Simulation summary

When GaTe (R-3m, No. 166) (cell parameters taken from GaSe) is calculated with HSE06+D3, the calculated smallest direct gap is 2.777 eV. Measurements on GaTe (P63/mmc) find a smallest direct gap of 1.45 eV (film, optical transmission).

We ran LMBJ on Ga2Mg2CaN4 (Cm, No. 8) and found that its calculated smallest direct gap is 3.047 eV.

We ran DFT-PBEsol on AlInP2 (P-4m2, No. 115) and found that its calculated smallest direct gap is 1.649 eV. When Al0.5In0.5P (alloy, F-43m) is measured, the smallest direct gap is 2.69 eV (film, 5 K).

We ran DFT-PBEsol on Al3InAsSb3 (Cm, No. 8) and found that its calculated smallest direct gap is 0.326 eV.

When SbNO (Cc, No. 9) (ε_biax = -0.5% in the (001) plane) is calculated with DFT-HSE06, the calculated smallest direct gap is 3.146 eV, the strain energy Es is 0.124 meV per atom and the avg. in-plane stress (+ = tension) is -0.178 GPa.

When Zn3CdTe4 (P-4m2, No. 115) is calculated with AK13, the calculated smallest direct gap is 2.085 eV.

When Rb2SeBr4 (I4/mmm) (+2% biaxial strain in the (110) plane) is calculated with DD-RSH-CAM, the calculated smallest direct gap is 4.482 eV.

When zinc-blende SiGe (ε_biax = +1.2% in the (110) plane) is calculated with DFT-HSE06, the calculated smallest direct gap is 2.285 eV, the strain energy Es is 3.782 meV per atom and the avg. in-plane stress (+ = tension) is 2.322 GPa.

When Ga2Tl2Se3Te (R3m, No. 160) ((0001) plane strained biaxially by +2.4%, remaining dimensions unchanged) is calculated with PBE0+SOC, the calculated smallest direct gap is 0.830 eV.

When SnNa2TeO6 (R3, No. 146) is calculated with DFT-HSE06, the calculated smallest direct gap is 4.538 eV.

We ran B3PW91 on BaNa4Sb2 (R-3m, No. 166) and found that its calculated smallest direct gap is 1.685 eV.

We ran SCAN on Pb7S2SeTe4 (R3m) and found that its calculated smallest direct gap is 0.715 eV.

When ZnLiAs (F-43m, No. 216) (cell parameters taken from LiZnP) is calculated with GW (G0W0 from PBE), the calculated smallest direct gap is 2.158 eV. Experiment gives unstrained ZnLiAs (F-43m) a band gap of 1.5 eV (direct).

We ran DD-RSH-CAM on In2MgSe2Te2 (P1, No. 1) and found that its calculated smallest direct gap is 2.163 eV.

When AlB2N3 (Imm2, No. 44) (under uniaxial strain of -1.5% in the [010] direction) is calculated with DFT-HSE06, the calculated smallest direct gap is 4.906 eV.

We ran TASK on Mg2AgBO4 (I-42m, No. 121) and found that its calculated smallest direct gap is 3.872 eV.